* D019 Fe3Ge in P63/mmc: DFT-PBE site magnetic moment (max.) 2.19 Bohr magnetons, magnetization 1.55 T, magnitude of the spin polarisation P at the Fermi energy 24 %, energy of the lowest non-ferromagnetic order relative to the ferromagnetic state 69 meV per magnetic atom [expt.: ordered moment = 2 μB (hexagonal kagome, Mn3Sn type, for Fe), saturation moment per atom = 1.65 μB (Ni3Sn type (D019), extrapolated to 0 K)]